Calculated properties

crystal & symmetry & system & functional & remark & result & measured \\
\hline
Sc5YN6 & C2/m & - & r²SCAN & - & average nearest-neighbor distance at the 6-coordinate Y site 2.349 angstrom & - \\
AlCu$_3$ & Pmmn, #59 & (001) plane strained biaxially by -3%, remaining dimensions unchanged & PET-OMat-S (machine-learned potential) & - & total energy per atom referenced to zero strain 23.25 meV atom⁻¹; mean biaxial stress (tension positive) -11.02 GPa & - \\
WK$_2$Br$_3$I$_3$ & R3m, #160 & - & GGA-PBEsol & - & formation energy -0.96 eV/atom & - \\
Zn$_4$Mg$_3$O$_7$ & Cm, #8 & Cm-ordered, unlike-pair fraction 43% & r²SCAN & - & crystal density 4.475 g/cm³; average nearest-neighbor distance ⟨d$_{NN}$⟩ 1.968 angstrom; unit-cell edge length a 14.06 angstrom; b-axis lattice constant 3.228 angstrom; cell length c 7.878 angstrom; lattice angle β of the conventional cell 112.1 deg & - \\
Ti$_2$ZrHf$_3$N$_6$ & P-1, #2 & +0.8% biaxial strain parallel to (001) & r2SCAN+SOC & - & electronic DOS in a window of about ±0.4 eV centered on the Fermi energy 0.366 states/eV per atom & - \\
Y$_4$LaP$_5$ & R-3m, #166 & - & GGA-PBE & - & formation energy -1.64 eV/atom & - \\
Ni$_4$GeSn & P-6m2, #187 & - & LDA & - & calculated E$_{gap}$ 0.00 eV & - \\
LaCu3Sn2 & P6/mmm & - & PET-OMat-S (machine-learned potential) & - & atomic volume 20.2 Å^3/atom & - \\
wurtzite ZnO & - & +3.6% [1-100]/[0001] shear strain & PBE+D4 & - & calculated E$_{gap}$ 0.68 eV & unstrained ZnO (P63mc): band gap = 3.4 eV (298 K) \\
M-TaYO$_4$ & - & - & r²SCAN & - & calculated lowest direct bandgap 4.819 eV & band gap = 5.0 eV (transmittance) \\
Ni$_8$PtFe$_3$ & Pmmm, #47 & -1.5% biaxial strain parallel to (001) & GGA-PBEsol & - & magnetic moment per atom 1.13 μB per atom & - \\
Bi$_3$SbTe$_6$ & R3m, #160 & +1% biaxial strain parallel to (0001) & MACE-MPA-0+D3(BJ) (machine-learned potential) & - & atomic volume 33.5 Å^3/atom & - \\
Sn$_3$HfO$_6$ & P4/mmm, #123 & - & r2SCAN0 & - & calculated lowest direct bandgap 3.765 eV & - \\
Mo$_2$SeTe$_3$ & - & 2D sheet, in-plane uniaxial ε = +0.5%, ⊥ shortest lattice translation & r²SCAN & doubtful & valence band maximum below the vacuum level 4.93 eV & - \\
AlGa$_5$InSb$_7$ & R3m, #160 & +2.4% biaxial strain parallel to (10-10) & GGA-PBE & - & total energy per atom referenced to zero strain 9.378 meV atom⁻¹; mean biaxial stress (tension positive) 2.004 GPa & - \\
Pt$_2$Pd & P6$_3$/mmc, #194 & - & PET-OMat-S (machine-learned potential) & - & atomic volume 15.8 Å^3/atom & - \\
C2Si5 & Imma & - & GGA-PBE & - & crystal density 2.045 g/cm³; average nearest-neighbor distance ⟨d$_{NN}$⟩ 1.884 angstrom; unit-cell edge length a 3.904 angstrom; b-axis lattice constant 24.01 angstrom; cell length c 5.700 angstrom; average nearest-neighbor distance at the 4-coordinate C site 2.333 angstrom & - \\
NbP & I41md & - & GGA-PBEsol & - & elastic stiffness c44 111.6 GPa; ν$_H$ 0.261; polycrystalline longitudinal sound velocity 7.343 km s⁻¹; transverse acoustic velocity v$_T$ in polycrystalline form 4.176 km s⁻¹; Debye temperature from elastic wave velocities 553.8 K & C44 = 109 GPa (tetragonal non-centrosymmetric, single crystal, 77 K, ultrasound pulse-echo) \\
TaScO$_4$ & P-4m2, #115 & - & GGA-PBEsol & - & atomic volume 10.4 Å^3/atom & - \\
Bi$_2$GaTl & P3m1, #156 & in the unit cell of InGaBi$_2$ & GGA-PBE & - & electronic DOS in a window of about ±0.2 eV centered on the Fermi energy 0.203 states/eV per atom & - \\
alpha-V2O5 & Pmmn & -3.6% biaxial strain in the (001) plane & r²SCAN & - & atomic volume 12.6 Å^3/atom & unstrained V2O5 (Pmmn): volume = 12.80 Å³/atom (292 K, diffraction) \\
In$_2$KCAs & P4mm, #99 & - & PET-OMat-S (machine-learned potential) & - & compression modulus 28 GPa & - \\
KMoAsCl2 & P-6m2 & on the lattice of KTiAsCl2 & GGA-PBE & - & average nearest-neighbor distance ⟨d$_{NN}$⟩ 2.617 angstrom; average nearest-neighbor distance at the 5-coordinate Mo site 2.504 angstrom & - \\
HfSnZr$_2$O$_8$ & I-42m, #121 & in the unit cell of Zr$_2$SnGeO$_8$ & GGA-PBE & - & average nearest-neighbor distance ⟨d$_{NN}$⟩ 2.034 angstrom; average nearest-neighbor distance at the 4-coordinate Hf site 2.130 angstrom & - \\